First-principles data

thulium phosphate (space group I4₁/amd) / r2SCAN+D3 / formation energy: -3.4 eV per atom; vs experiment: formation enthalpy -1965 kJ/mol (powder, 298.15 K, oxide-melt solution calorimetry)
Na₃Li(SO₄)₂·6H₂O (space group R3c) / PBE / formation energy: -1.4 eV per atom
SrHI₃O₉ (space group P2₁/c) / r2SCAN / formation energy: -0.9 eV per atom
hexagonal tungsten carbide (space group P6̄m2) / revTPSS / formation energy: -0.2 eV per atom; vs experiment: formation enthalpy -40 kJ/mol (α, single crystal)